Q: What does HSE03 give for LuScSi₂O₇ in C2, no. 5?
A: The calculated bandgap is 6.5 eV.

Task: estimate the PBE result for the (010) surface of TiMo2 in Fmmm (6.9 Å film).
Answer: calculated bandgap 0.0 eV

Q: What does PBE+D3(BJ) give for ordered In₀.₂₅Ga₀.₇₅Se₀.₅S₀.₅ in P3m1, no. 156?
A: The E_f is -0.6 eV/atom.

Task: estimate the PBE result for a neutral Li interstitial in Al2PAs in P-4m2 (64-atom cell).
Answer: calculated largest Eg near the Fermi energy 1.298 eV and calculated energy gap between occupied and unoccupied states 0.000 eV

Q: What does r2SCAN give for a neutral Mg vacancy (next to 10 Mg and 2 Sb) in Mg14AgSb in P-6m2 (32-atom cell)?
A: The mean outward NN displacement Δr around the defect is -0.044 angstrom and the maximum host-atom displacement Δr_max is 0.127 angstrom.

Task: estimate the r2SCAN result for neutral O in an interstitial position in NbVN₂ in Pmm2, no. 25 (32 atoms/cell).
Answer: D(E) averaged from about 0.4 eV below to about 0.4 eV above EF 0.188 states/eV per atom

Q: What does PW91 give for the (112̄0) surface of ZnSnAsSb in R3m, no. 160 (4.3 Å thick layer)?
A: The electron affinity χ is 4.1 eV.

Q: What does WC give for ordered Cs₀.₅Rb₀.₅GaS₂ in C2, no. 5 (remark: doubtful: it includes the strain energy of another functional's geometry)?
A: The formation energy referenced to the C2/c phases of CsGaS₂ and RbGaS₂ is 2.731 meV atom⁻¹.

Task: estimate the PBE+D3 result for a sheet of Zn2PI in R3m (3 layers) (remark: doubtful).
Answer: electron affinity χ 3.5 eV

Task: estimate the RPBE result for a neutral vacant Al site (site 1 of 3) in ordered Sc₀.₅Ga₀.₁₂₅Al₀.₃₇₅N in Pm, no. 6 (32 atoms/cell) (remark: doubtful: the moment doesn't fit the electron count, so bands are partly filled on this k-mesh).
Answer: total spin magnetic moment of the cell 1.352 μ_B and largest local spin magnetic moment μ_spin 0.216 μ_B

Task: estimate the PBEsol result for the (0001) surface of MoPb₂ in P6₂22, no. 180 (10.1 Å thick layer).
Answer: electron work function 4.2 eV

Q: What does SevenNet-l3i5 (machine-learned potential) give for tetragonal perovskite barium titanium oxide?
A: The average volume per atom is 13 Å^3/atom.
As measured, it has a volume of 12.81 Å³/atom (298 K, diffraction).

Task: estimate the r2SCAN result for the (112̄0) surface of SrGaAl₂As in P3m1, no. 156 (8.5 Å thick layer).
Answer: specific surface energy 0.6 J m-2

Task: estimate the PBE result for MgCd₂Pr in Fm3̄m, no. 225.
Answer: calculated bandgap 0.0 eV

Task: estimate the SCAN result for Bi₃Y₂LuO₉ in P31m, no. 157 (remark: doubtful: it includes the strain energy of another functional's geometry).
Answer: E_f -2.5 eV/atom

Task: estimate the PBEsol result for the (100) surface of NiZnAs2Te2 in Pmn21 (4.3 Å film).
Answer: electron affinity χ 4.3 eV

Task: estimate the r2SCAN result for a Cl-on-N substitution (next to 2 Hf and 4 Zr) in ordered Hf₀.₂₅Zr₀.₇₅N in Imm2, no. 44 (Cl doping level: 12.5%).
Answer: D(E) averaged from about 0.4 eV below to about 0.4 eV above EF 0.322 states/eV per atom

Task: estimate the rev-vdW-DF2 result for a two-dimensional crystal of ordered W₀.₅Mo₀.₅Te₂ in Cm, no. 8 (2 layers thick) (remark: doubtful).
Answer: hole conductivity effective mass (directional harmonic mean) 0.561 m_e

Q: What does PBE+D3(BJ) give for GaAsP2 in Cm?
A: The mean interlayer d-spacing is 5.695 angstrom.

Q: What does PET-OMAD-S+D3(BJ) (machine-learned potential) give for ordered In₀.₅Ga₀.₅S₀.₅Se₀.₅ in Cm, no. 8?
A: The lowest zone-center optical phonon frequency (negative if imaginary) is 45.28 cm⁻¹.

Task: estimate the rSCAN result for the (110) surface of LiH (lithium hydride) in Fm3̄m, no. 225 (4.2 Å thick layer).
Answer: electron affinity χ 1.2 eV

Q: What does LDA give for YAlO3 in R-3c?
A: The calculated bandgap is 5.0 eV.

Q: What does PBE give for the (0001) surface of hcp elemental iron in P6₃/mmc, no. 194 (15.4 Å thick layer) (remark: doubtful)?
A: The electron work function is 5.2 eV.
Experimentally, Fe (Im-3m) has a work function of 4.31 eV (recommended value for pure surface).

Task: estimate the PBEsol result for the (010) surface of CaMgC₂N₄ in C2/m, no. 12 (5.2 Å thick layer).
Answer: mean nearest-neighbour distance 1.474 angstrom, film thickness t from the outermost nuclear positions 3.524 angstrom and closest atom–atom distance 1.226 angstrom